Computed values

According to PET-OMat-S (machine-learned potential), As incorporated on the Pt sublattice (As<sub>Pt</sub>) in Cr3Si-type Mo<sub>3</sub>Pt (sublattice concentration 1/8) has a substitution energy of 0.20 eV. According to SG4, the (001) surface of Sr2SnS3 (space group C2/c) (7.9 Å film) (remark: doubtful: it includes the strain energy of another functional's geometry) has a surface energy of 0.42 J/m2. According to HSE, a (11-20)-oriented surface of Ti<sub>4</sub>InBiN<sub>2</sub> (space group P-6m2) (8.0 Å thin film) (remark: doubtful: it includes the strain energy of another functional's geometry) has a surface energy of 1.36 J/m2. According to GGA-PBEsol, Pt substituting for In in zinc-blende InSb (space group F-43m) (1 in 16) (remark: doubtful) has a substitution energy of 0.59 eV. According to r²SCAN, a neutral missing Ga atom (V<sub>Ga</sub>) (5-fold site) in Mg<sub>3</sub>Ga<sub>2</sub>O<sub>6</sub> (space group R3m) (33-site supercell) has a mean outward shift of the defect site's first shell of neighbours of 0.154 Å and a largest shift of a host atom of 0.410 Å. According to r²SCAN, Ti incorporated on the vanadium sublattice (Ti<sub>V</sub>) in VMoPtNi (space group Pmmm) (sublattice concentration 1/8) has a density of states within about 0.4 eV of the Fermi level of 0.808 states/eV per atom. Experiment gives undoped GeTe (distorted rock salt, R3m) a band gap of 0.6 eV. According to RS-DDH, Nb incorporated on the Ge sublattice (Nb<sub>Ge</sub>) in α-GeTe (sublattice concentration 1/27) has a calculated widest gap near the Fermi level of 0.500 eV, a calculated gap between filled and empty levels of 0.500 eV, a net spin moment of the cell of 3 μB and a largest spin moment on one atom of 1.963 μB. According to GGA-PBEsol, a (100)-oriented surface of Pt<sub>2</sub>AgZn<sub>2</sub> (space group P4/mbm) (7.3 Å thin film) has a density of states within about 0.2 eV of the Fermi level of 0.302 states/eV per atom. According to HSE, a (001) film of TaMoB (about 8 Å thick (on the ordered crystal's own axes), with W for the outermost Mo) has a density of states within about 0.2 eV of the Fermi level of 0.444 states/eV per atom. At the PET-OMat-S (machine-learned potential) level, neutral C on the N site (C<sub>N</sub>) (site 3 of 3) in Ti<sub>4</sub>V<sub>2</sub>C<sub>3</sub>N<sub>3</sub> (space group P3m1) (48-atom host supercell, chemical potentials taken from the elemental phases) shows a formation energy of 1.40 eV. According to HSE06+D3(BJ), a 2D sheet of Ta<sub>2</sub>CSb<sub>2</sub> (space group R-3m) (1-layer slab) (remark: doubtful) has a work function of 4.47 eV. According to HSE, Rh incorporated on the Co sublattice (Rh<sub>Co</sub>) (14-fold site) in RuCo<sub>2</sub>Ni<sub>2</sub>Al<sub>5</sub> (space group Cm) (sublattice concentration 1/6) has a density of states within about 0.4 eV of the Fermi level of 0.177 states/eV per atom, a spin polarisation near the Fermi level of 3.47 %, a net spin moment of the cell of 6.909 μB and a largest spin moment on one atom of 1.558 μB. At the vdW-DF-cx level, a neutral Mn interstitial (Mn<sub>i</sub>) in Cs<sub>2</sub>MnCl<sub>6</sub> (space group Fm-3m) (36-site supercell) shows a net spin moment of the cell of 19 μB and a largest spin moment on one atom of 4.014 μB. According to SOGGA, Fe incorporated on the W sublattice (Fe<sub>W</sub>) in monoclinic ZnWO<sub>4</sub> (sublattice concentration 1/4) has a net spin moment of the cell of 2 μB and a largest spin moment on one atom of 1.601 μB. According to r²SCAN, Au<sub>5</sub>Ag<sub>4</sub> (space group I4/mmm) has a density of states within about 0.4 eV of the Fermi level of 0.272 states/eV per atom. According to TM, a (100)-oriented surface of Sc<sub>5</sub>SbSe<sub>5</sub> (space group C2/m) (17.3 Å thin film) (remark: doubtful: it includes the strain energy of another functional's geometry) has a surface energy of 1.43 J/m2. At the r²SCAN level, TlIn<sub>4</sub>I<sub>5</sub> (space group Immm) (remark: doubtful) shows an electron effective mass of 0.29 m_e. According to r²SCAN+SOC, a neutral missing Sb atom (V<sub>Sb</sub>) (4-fold site) in La<sub>2</sub>ZrRh<sub>4</sub>Sb<sub>3</sub> (space group P-4m2) (30-atom host supercell, chemical potentials taken from the elemental phases) (remark: doubtful: it includes the strain energy of another functional's geometry) has a formation energy of 4.17 eV. At the r²SCAN+rVV10 level, Pt substituting for Cu (next to 7 Cu, 2 Ni and 3 Zn) in NiCu7Zn4 (space group P-1) (1 in 14) (remark: doubtful: it includes the strain energy of another functional's geometry) shows a substitution energy of -0.65 eV. According to GGA-PBEsol, TiTa<sub>3</sub>W<sub>2</sub>N<sub>6</sub> (space group P3m1) has a density of states within about 0.4 eV of the Fermi level of 0.362 states/eV per atom, a spin polarisation near the Fermi level of -3.24 % and a largest spin moment on one atom of 0.107 μB. At the r²SCAN+D3(BJ)-ATM level, Cl incorporated on the N sublattice (Cl<sub>N</sub>) (site 3 of 3) in TaNbCN (space group P3m1) (sublattice concentration 1/12) shows a density of states within about 0.4 eV of the Fermi level of 0.356 states/eV per atom. In the lab, bulk BiCoO3 (tetragonal perovskite, P4mm) shows a band gap of 1.7 eV (powder, soft X-ray emission and absorption). According to HSE12+SOC, the (001) surface of BiCoO3 (space group Pnma) (10.6 Å film) has a calculated band gap of 2.04 eV. At the DFT-LDA level, Sn incorporated on the Bi sublattice (Sn<sub>Bi</sub>) in Na<sub>2</sub>AuBi (space group Cmcm) (sublattice concentration 1/8) (remark: doubtful) shows a net spin moment of the cell of 0.404 μB and a largest spin moment on one atom of 0.114 μB. At the r²SCAN level, Cr incorporated on the Fe sublattice (Cr<sub>Fe</sub>) in full-Heusler Co<sub>2</sub>FeSi (sublattice concentration 1/8) shows a density of states within about 0.4 eV of the Fermi level of 0.227 states/eV per atom, a spin polarisation near the Fermi level of 40.85 %, a net spin moment of the cell of 45.99 μB and a largest spin moment on one atom of 3.099 μB. According to GGA-PBEsol, NbCuSe<sub>2</sub> (space group P6<sub>3</sub>mc) has a formation energy of -0.63 eV/atom. According to GGA-PBEsol, Ti incorporated on the vanadium sublattice (Ti<sub>V</sub>) in Ba<sub>2</sub>V<sub>2</sub>O<sub>5</sub> (space group P4/mmm) (sublattice concentration 1/8) (remark: doubtful: the cell isn't fully relaxed) has a density of states within about 0.4 eV of the Fermi level of 0.443 states/eV per atom, a spin polarisation near the Fermi level of 2.38 %, a net spin moment of the cell of 0.185 μB and a largest spin moment on one atom of 1.000 μB. According to MS1, Zr incorporated on the Hf sublattice (Zr<sub>Hf</sub>) (next to 6 Au and 4 Rh) in Hf<sub>2</sub>RhAu<sub>3</sub> (space group P4mm) (sublattice concentration 1/8) has a density of states within about 0.4 eV of the Fermi level of 0.419 states/eV per atom. At the DFT-LDA level, Nb4Sn3 (space group I4/mmm) (remark: doubtful: it includes the strain energy of another functional's geometry) shows a formation energy of -0.18 eV/atom. According to r²SCAN, As incorporated on the Si sublattice (As<sub>Si</sub>) (site 5 of 5) in Si<sub>5</sub>C<sub>7</sub> (space group Pm) (sublattice concentration 1/20) has a substitution energy of 2.45 eV. At the DFT-LDA level, a (001) film of Se (about 11 Å thick, with S for the outermost Se) shows a work function of 5.04 eV. According to HSEsol, Hf5TiN5 (space group C2/m) has a calculated band gap of 0.00 eV. At the DFT-LDA level, RbKSn<sub>2</sub>Bi<sub>2</sub> (space group P3m1) shows a calculated gap between filled and empty levels of 0.137 eV.